{"compound": "Y2Sc3N5", "space_group": "No. 166", "method": "MACE-MPA-0 (machine-learned potential)", "E_f [eV per atom]": -1.83}
{"compound": "TaVO5", "space_group": "P2/m", "method": "MS2", "E_f [eV per atom]": -2.55}
{"compound": "Al6Sb5Bi", "space_group": "No. 115", "method": "PBE", "E_f [eV per atom]": -0.13}
{"compound": "Sn2GeSi5", "space_group": "No. 156", "method": "PBEsol", "E_f [eV per atom]": 0.13}
{"compound": "ScInAl2N4", "space_group": "No. 82", "method": "LAK", "remark": "doubtful: it includes the strain energy of another functional's geometry", "E_f [eV per atom]": -1.24}
{"compound": "CdIn2SnSb4", "space_group": "Cm", "method": "PBEsol", "E_f [eV per atom]": -0.03}
{"compound": "GaInB2As4", "space_group": "P4/mmm", "method": "PET-OMAD-S (machine-learned potential)", "E_f [eV per atom]": 0.73}
{"compound": "Ta3Ag", "space_group": "No. 10", "method": "PBEsol", "E_f [eV per atom]": 0.22}
{"compound": "Ti4ZnGaC2", "space_group": "No. 187", "method": "PET-OMat-S (machine-learned potential)", "E_f [eV per atom]": -0.69}
{"compound": "Be4TeSe7", "space_group": "No. 216", "method": "PBE", "E_f [eV per atom]": -0.29}
{"compound": "PbCdTe2", "space_group": "No. 166", "method": "PBE", "E_f [eV per atom]": -0.34}
{"compound": "Sc3LaN", "space_group": "No. 221", "method": "rSCAN", "E_f [eV per atom]": -0.53}
{"compound": "AgAu2Sn", "space_group": "F-43m", "method": "SevenNet-0 (machine-learned potential)", "E_f [eV per atom]": -0.03}
{"compound": "In2PSb", "space_group": "No. 166", "method": "PBE", "E_f [eV per atom]": 0.02}
{"compound": "Hf2Nb2N3", "space_group": "No. 160", "method": "PBEsol", "E_f [eV per atom]": -1.28}
{"compound": "TaNb3N4", "space_group": "No. 65", "method": "RPBE", "remark": "doubtful: it includes the strain energy of another functional's geometry", "E_f [eV per atom]": -0.97}
{"compound": "GeSi5N8", "space_group": "Pm", "method": "AM05", "remark": "doubtful: it includes the strain energy of another functional's geometry", "E_f [eV per atom]": -1.06}
{"compound": "pyrite-type SiAs2", "space_group": "Pa-3", "method": "PBE+D3", "E_f [eV per atom]": 0.03, "experiment": "SiAs2 (Pbam): formation enthalpy -11.1 kJ/mol (298 K, direct synthesis drop calorimetry)"}
{"compound": "HfW2TiO8", "space_group": "Pmmm", "method": "PBE", "E_f [eV per atom]": -2.45}
{"compound": "Hf3ZrO8", "space_group": "Pmm2", "method": "LAK", "remark": "doubtful: it includes the strain energy of another functional's geometry", "E_f [eV per atom]": -3.86}
{"compound": "Ca2BiTaO6", "space_group": "No. 123", "method": "BLYP", "E_f [eV per atom]": -2.38}
{"compound": "NbZr2GeO8", "space_group": "No. 115", "method": "PBE", "E_f [eV per atom]": -2.62}
{"compound": "Pb4CGe3", "space_group": "Amm2", "method": "MACE-MPA-0 (machine-learned potential)", "E_f [eV per atom]": 0.59}
{"compound": "Sn4S3SeTe4", "space_group": "P3m1", "method": "rev-vdW-DF2", "E_f [eV per atom]": -0.22}
{"compound": "CaCd2ZnO4", "space_group": "No. 6", "method": "PBE+D4", "remark": "doubtful: it includes the strain energy of another functional's geometry", "E_f [eV per atom]": -1.60}
{"compound": "Sc2AlP3", "space_group": "No. 71", "method": "PET-OMat-S (machine-learned potential)", "E_f [eV per atom]": -1.04}
{"compound": "HfTiO4", "space_group": "No. 125", "system": "initial symmetry P4/nbm", "method": "PBEsol", "E_f [eV per atom]": -3.38, "experiment": "HfTiO4 (orthorhombic alpha-PbO2 type, disordered, Pbcn): formation enthalpy -2034 kJ/mol, or -3.513 eV/atom (powder, 298 K, oxide-melt solution calorimetry with tabulated oxide enthalpies)"}
{"compound": "V4NiAs", "space_group": "P4/mcc", "method": "PBE", "E_f [eV per atom]": -0.13}
{"compound": "Zr3V2GaSn3", "space_group": "P63/mcm", "method": "PBE", "E_f [eV per atom]": -0.39}
{"compound": "ScInO3", "space_group": "No. 161", "method": "r2SCAN", "remark": "doubtful: it includes the strain energy of another functional's geometry", "E_f [eV per atom]": -2.83}
{"compound": "Eu5Ga2B8", "space_group": "P4/mbm", "method": "PBE+U", "E_f [eV per atom]": -0.28}
{"compound": "V6FePt", "space_group": "No. 200", "method": "PBEsol", "E_f [eV per atom]": -0.34}